First-principles data

We ran PBE+D3 on a sheet of SnS2 (+1% biaxial strain in its plane) and found that its hole mass (harmonic mean over directions) is 0.452 m_e. We ran GLLB-SC on Li2O in Fm-3m (at 4.5 GPa) and found that its calculated smallest direct gap is 9.625 eV. When MnZr2P2 in P63/mmc is calculated with GGA-PBE, the net magnetic moment is 0.2 μB per atom. We ran GGA-PBEsol on MgGe2SnTe5 in P3m1 (-1.5% uniaxial strain along [0001]) and found that its density of states within about 0.2 eV of the Fermi level is 0.570 states/eV per atom. When AlFe2B2 MAB phase is calculated with AM05, the net magnetic moment is 0.5 μB per atom. Experimentally, it has a saturation moment per atom of 0.5 μB (orthorhombic AlFe2B2 type, powder, SQUID magnetometry). When CaCu5-type LaCo5 in P6/mmm is calculated with GGA-PBE, the density is 8.278 g/cm³, the mean distance to the nearest neighbour is 2.531 Å, the lattice constant a is 5.038 Å, the lattice constant c is 3.957 Å and the mean distance from the La site to its 18 nearest neighbours is 3.105 Å. Experimentally, it has a density of 7.983 g/cm³ (CaCu5 type, X-ray density) and a = 5.108, c = 3.95 Å (degassed, hydrogen removed). We ran GGA-PBEsol on Na6CS in P-6m2 and found that its formation energy is 0.2 eV per atom. We ran r2SCAN+D3(BJ) on ZnTe in F-43m (-1% biaxial strain in the (001) plane) and found that its energy relative to the unstrained cell is 1.407 meV/atom and its mean in-plane stress, positive in tension is -0.746 GPa.